Simulation summary

PBEsol predicts that CsMnBr3 (P6_3/mmc) (ε_biax = -2% in the (0001) plane) (remark: not the ground state; doubtful) has a hole effective mass (harmonic mean over directions) of 1.007 mₑ. PET-MAD-S 1.6 (machine-learned potential) predicts that RbZn2Cl5 (C2) has a bulk modulus B_0 of 9 GPa. HSE06+D3 gives AgH4WNO4 (I-4) a volume of 14.0 Å3/atom. CAM-B3LYP predicts that SrTaNO2 (Ima2) (-4.5% biaxial strain in (001), no Poisson relaxation) has a calculated bandgap energy of 4.75 eV. In the lab, unstrained SrTaNO2 (alloy, I4/mcm) shows a band gap of 2.16 eV (diffuse reflectance). HISS predicts that NaLiTa2O6 (R3) (ordered R3 structure with 23% unlike-atom pairs) (remark: doubtful: it includes the strain energy of another functional's geometry) has a configurational energy relative to the ordered R3 structure containing 100% unlike pairs of 234.1 meV atom⁻¹. r2SCAN gives LaCoGe3 (I4mm) (ε_biax = -2% in the (001) plane) a strain component in the direction normal to (001) of 1.374 %. HSE06 gives In4NAs2Sb (R3m) (under uniaxial strain of -3% in the [0001] direction, other dimensions fixed) a DOS within ~0.2 eV of E_F of 0.087 states/eV per atom. SevenNet-l3i5 (machine-learned potential) predicts that Sr2AgAuO4 (C2/m) has a volume of 16.3 Å3/atom.